Computed values

Sn2HfBa3O9 (P4/mmm)
functional: DFT (PBEsol)
mean atomic volume: 14.1 Å^3/atom

elemental tantalum (Im-3m)
functional: LAK
mean atomic volume: 19.0 Å^3/atom
measured: volume 18.06 Å³/atom (diffraction)